* Mg3WAu12 in P4/mmm, no. 123: DFT-r2SCAN V/N 17.3 Å³/atom
* SiBi4Se7 in P-3m1, no. 164, (0001) in-plane biaxial strain of -1.5%: SCAN0 computed bandgap 1.54 eV
* Ti6CoNi in P-6m2, no. 187: DFT (LDA) density of states N(E) averaged over approximately E_F ± 0.2 eV 1.451 states/eV per atom
* C10H6F6N2O2 in P-1, no. 2: rVV10 V/N 9.9 Å³/atom; vs experiment: volume 10.64 Å³/atom (294 K, diffraction)
* ScYAl2N4 in Cmmm, no. 65, P = 6 GPa: DFT-HSE06 a-axis lattice constant 6.230 Å, unit-cell parameter b 8.775 Å, lattice parameter c 3.111 Å, ρ_calc 4.762 g/cm^3, mean NN distance 2.171 Å, average nearest-neighbor distance at the 6-coordinate Y site 2.249 Å
* Gd6TaO12 in R-3: DFT-PBEsol magnetic moment per atom 2.16 μ_B/atom
* Ga2CrTeO8 in Cmmm, no. 65, (001) in-plane biaxial strain of +2.4%, no out-of-plane cell relaxation: TM maximum site-projected spin moment 1.995 Bohr magnetons, strain-induced change in total energy 15.23 meV atom⁻¹, mean in-plane stress σ_∥ (positive = tensile) 9.579 GPa
* Ti2TaV3C4 in P-3m1, no. 164: mBEEF V/N 11.5 Å³/atom
* Mg7CdSi4 in P-43m, no. 215: DFT (LDA) (remark: doubtful: it includes the strain energy of another functional's geometry) E_f -0.11 eV/atom
* In2Al2STe3 in P3m1, no. 156, (0001) in-plane biaxial strain of -1%: rev-vdW-DF2 computed bandgap 0.51 eV
* AgC2N3 in Cmcm, no. 63, ε_[001] = +2%, uniaxial: TPSSh computed direct gap E_g,dir 4.082 eV
* Co3Ag2Cu2 in Cm, no. 8, P = 10 GPa: DFT-r2SCAN density of states N(E) averaged over approximately E_F ± 0.2 eV 0.532 states/eV per atom, spin polarization near E_F -53.96 %, maximum site-projected spin moment 1.986 Bohr magnetons